Calculated properties

Within PBEsol, Pt2NiCo3 [C2/m] is found to have a volume of 12.2 Å³ per atom.
As measured, C8H5ClN4 (P-1) at ambient pressure has a volume of 11.48 Å³/atom (187 K, diffraction). Within r2SCAN+D3(BJ)-ATM, C8H5ClN4 [P-1, no. 2] (at 3 GPa) is found to have a volume of 9.4 Å³ per atom.
Cd4SnSe2Te3 [R3m] was studied in PET-OMAD-S (machine-learned potential), where its volume equals 25.7 Å³ per atom.
the Y-In-Al compound Y3In4Al2 [C2/m, no. 12] was studied in r2SCAN, where its volume equals 23.7 Å³ per atom.
Within PBEsol, LaHfNO2 [Pmma] (at 5 GPa) is found to have a volume of 13.5 Å³ per atom.
Within SevenNet-l3i5 (machine-learned potential), Pb4SSe2Te [R-3m, no. 166] (R3m ordering, 40% unlike pairs) is found to have a volume of 30.6 Å³ per atom.
SnSeTe [P1, no. 1] was studied in r2SCAN+D3(BJ), where its volume equals 34.0 Å³ per atom.
Within PBEsol, AgFe2SbTe4 [Aem2] (+2.4% biaxial strain in the (001) plane) is found to have a volume of 29.3 Å³ per atom.